First-principles data

## TaNb3S8, sheet
DFT-LDA results
average DOS within approximately ±0.4 eV of the Fermi level: 0.637 states/eV per atom

## ZnS (P42/mnm), point defect H_i⁰, 32-atom supercell, S-rich conditions
LAK results
remark: doubtful: it includes the strain energy of another functional's geometry
defect formation energy: 2.4 eV

## NbCo2 (Fd-3m)
RPBE results
average DOS within approximately ±0.4 eV of the Fermi level: 1.507 states/eV per atom

## Ni2O3 (R-3c), (0001) slab, slab thickness = 8.8 Å
HSE06 hybrid DFT results
net spin moment: 0.4 μB per atom

## CdZn2Te3 (P3m1), point defect Cd_Te⁰ (next to 1 Cd and 3 Zn), supercell of 24 atoms
DFT (PBE) results
average outward displacement of the defect's nearest neighbors: 0.056 Å
max. displacement of host atoms: 0.145 Å

## rhombohedral graphite (C) (R-3m), point defect v_C⁰, supercell of 32 atoms
DFT (PBEsol) results
remark: doubtful: the moment doesn't fit the electron count, so bands are partly filled on this k-mesh
total magnetic moment per cell: 0.889 μ_B
maximum spin magnetic moment on a single atom: 0.093 μ_B

## TaPtSe4 (P-3m1)
DFT-LDA results
average DOS within approximately ±0.4 eV of the Fermi level: 0.349 states/eV per atom

## In2GaAlO6 (Cm), point defect v_O⁰ (site 1 of 6), supercell of 30 atoms
HSE06@PBE results
calculated max. energy gap near EF: 2.576 eV
calculated energy of the lowest unoccupied state relative to the highest occupied state: 2.576 eV

## Sn2SiGe3 (Cm), (010) surface, 8.5 Å film, hydrogen-capped
PET-OMat-S (machine-learned potential) results
surface energy γ relative to the bulk crystal and gas-phase H2: 0.262 J m-2

## Mo2S3Se (Pmn21), point defect v_S⁰ (site 2 of 3), supercell of 24 atoms
HSE06 hybrid DFT results
calculated max. energy gap near EF: 0.554 eV
calculated energy of the lowest unoccupied state relative to the highest occupied state: 0.554 eV
measured: Mo2S3Se (alloy, P63/mmc): optical gap 1.79 eV (1 layer, photoluminescence)

## 3R-WS2, 2D form, 3L
LDA+SOC results
calculated direct band gap: 1.461 eV
measured: bulk WS2 (3R, R3m): smallest direct gap 2.06 eV (77 K, A exciton transition energy, exciton binding not added)

## GaAlAs2 (P3m1)
HSE06@PBE results
calculated bandgap energy: 1.4 eV

## PtNiAl3 (P3m1)
DFT-LDA results
remark: doubtful: it includes the strain energy of another functional's geometry
formation energy: -0.8 eV/atom

## rutile GeO2, (101) slab, slab thickness = 12.1 Å
DFT (PBEsol) results
valence band maximum below the vacuum level: 7.3 eV

## ZrTiSnSe6 (Cm)
r²SCAN+rVV10 results
formation energy: -1.1 eV/atom

## rock-salt TaC, point defect v_C⁰, supercell of 32 atoms
PW91 results
average DOS within approximately ±0.4 eV of the Fermi level: 0.334 states/eV per atom

## Ga4SbAs3 (P-43m)
DFT (PBE) results
volumetric mass density: 5.137 g cm⁻³
⟨dNN⟩: 2.529 Å
lattice parameter a: 5.869 Å
average nearest-neighbor distance around Sb (CN = 4): 2.624 Å
average nearest-neighbor distance around As (CN = 4): 2.515 Å

## Th3Co3Sn2Pb (Amm2)
r2SCAN meta-GGA results
volumetric mass density: 11.38 g cm⁻³
⟨dNN⟩: 2.797 Å
lattice parameter a: 4.049 Å
b: 12.73 Å
c-axis lattice parameter: 7.458 Å
average nearest-neighbor distance around Sn (CN = 12): 3.092 Å

## InGaAlP3 (P3m1), (11-20) slab, slab thickness = 8.0 Å
DFT (PBEsol) results
remark: doubtful: it includes the strain energy of another functional's geometry
surface formation energy: 0.8 J m-2

## KBe2BO3F2 (R32), point defect v_F⁰, supercell of 36 atoms
DFT (PBEsol) results
average outward displacement of the defect's nearest neighbors: 0.078 Å
max. displacement of host atoms: 0.078 Å

## TiMoN2 (P-6m2), (11-20) slab, slab thickness = 8.7 Å
DFT (PBE) results
electron work function: 4.0 eV

## Sr4As2O (I4/mmm), Ge substituting for As, 1 in 10
DFT (PBEsol) results
total magnetic moment per cell: 0.999 μ_B
maximum spin magnetic moment on a single atom: 0.219 μ_B

## Cd2Hg3ZnTe6 (Cm), (010) slab, slab thickness = 13.5 Å
r2SCAN meta-GGA results
E_vac − E_CBM: 3.9 eV

## Bi2Sb2SeTe5, point defect v_Te⁰ (site 3 of 5) in a sheet, supercell of 20 atoms
HSE06 hybrid DFT results
remark: doubtful: the step to a band edge, which was taken from another method's bands, may not hold here
calculated energy of the lowest unoccupied state relative to the highest occupied state: 0.019 eV